DFT results

When ScGaO (R-3) is calculated with r2SCAN meta-GGA, the net magnetic moment μ is 0.00 μB per atom.
When C2Hf3Pt (No. 164) is calculated with r2SCAN meta-GGA, the net magnetic moment μ is 0.00 μB per atom.
We ran r2SCAN+U on Fe2O4Ti (No. 13) and found that its formation enthalpy is -2.18 eV/atom. As measured, Fe2O4Ti (alloy, Fd-3m) has a formation enthalpy of -1491 kJ/mol (298.15 K, assessed from experimental phase-equilibrium data).
We ran r2SCAN+U+rVV10 on MnO8S2 (No. 147) (remark: the magnetic order is undecided) and found that its maximum atomic magnetic moment μ_max is 2.67 μB, its saturation magnetisation μ_0M_s is 0.27 T and its energy by which FM order is favored over the best competing order is 0.0 meV per magnetic atom.
We ran r2SCAN meta-GGA on Ba2GaO3 (No. 2) and found that its net magnetic moment μ is 0.00 μB per atom.
We ran r2SCAN meta-GGA on B4Be4W3 (No. 139) and found that its net magnetic moment μ is 0.00 μB per atom.
When Ga2RuO6 (Pbcn) is calculated with r2SCAN meta-GGA, the maximum atomic magnetic moment μ_max is 0.98 μB, the saturation magnetisation μ_0M_s is 0.00 T, the absolute DOS spin polarization at E_F is 0.00 % and the energy by which FM order is favored over the best competing order is -19 meV per magnetic atom.
We ran r2SCAN meta-GGA on ErRu3O9 (R-3m) (remark: 4f moments left out) and found that its maximum atomic magnetic moment μ_max is 1.33 μB, its saturation magnetisation μ_0M_s is 0.00 T and its energy by which FM order is favored over the best competing order is -174 meV per magnetic atom.